{"compound": "Ba1 O3 Sb1", "space_group": "R-3", "system": "-1.5% equibiaxial strain in (11-20)", "expt.": "unstrained Ba1 O3 Sb1 (breathing-distorted cubic perovskite, Fm-3m): highest zone-centre phonon 672 cm⁻¹ (powder, Raman scattering)", "method": "PBEsol", "remark": "without LO-TO splitting", "top zone-centre optical mode [cm^-1]": 580}
{"compound": "Ru2 V1 Zn1", "space_group": "P4/mmm", "system": "pressure: 16 GPa", "method": "PET-OMAD-S (machine-learned potential)", "remark": "without LO-TO splitting", "top zone-centre optical mode [cm^-1]": 310}
{"compound": "Ge2 Ni1 Ru1 Sr1", "space_group": "I-4m2", "system": "-3% equibiaxial strain in (001)", "method": "HSE06", "remark": "without LO-TO splitting", "top zone-centre optical mode [cm^-1]": 309}
{"compound": "ordered Sn0.25Si0.75", "space_group": "P-4m2", "system": "pressure: 0.5 GPa", "method": "r2SCAN", "remark": "without LO-TO splitting", "top zone-centre optical mode [cm^-1]": 462}
{"compound": "1T-hafnium ditelluride", "method": "HSE06+D3(BJ)", "remark": "without LO-TO splitting", "top zone-centre optical mode [cm^-1]": 199}
{"compound": "PbSiO3", "space_group": "Pm-3m", "method": "LDA", "remark": "without LO-TO splitting", "top zone-centre optical mode [cm^-1]": 589}
{"compound": "Ba1 Ge1 Ir1", "space_group": "P4/nmm", "system": "+1.5% equibiaxial strain in (001)", "method": "r2SCAN", "remark": "doubtful: it relaxed to a cell whose proportions differ from the given one's by over 8%; without LO-TO splitting", "top zone-centre optical mode [cm^-1]": 230}
{"compound": "Cu1 Ga2 Pt4 Y1", "space_group": "P4/mmm", "method": "PET-OMAD-S (machine-learned potential)", "remark": "without LO-TO splitting", "top zone-centre optical mode [cm^-1]": 227}
{"compound": "PbTaF6", "space_group": "R-3", "method": "HSE06", "remark": "without LO-TO splitting", "top zone-centre optical mode [cm^-1]": 634}
{"compound": "D019 MoIr3", "system": "ε_biax = +1.5% in the (0001) plane, all other strains zero", "method": "PET-OMat-S (machine-learned potential)", "remark": "without LO-TO splitting", "top zone-centre optical mode [cm^-1]": 196}
{"compound": "CaO", "space_group": "Cmcm", "expt.": "CaO (Fm-3m): highest zone-centre phonon 295 cm⁻¹ (infrared dielectric response)", "method": "PBEsol", "remark": "without LO-TO splitting", "top zone-centre optical mode [cm^-1]": 484}
{"compound": "Bi1 Ga2 Sr1", "space_group": "P4/mmm", "method": "r2SCAN", "remark": "without LO-TO splitting", "top zone-centre optical mode [cm^-1]": 149}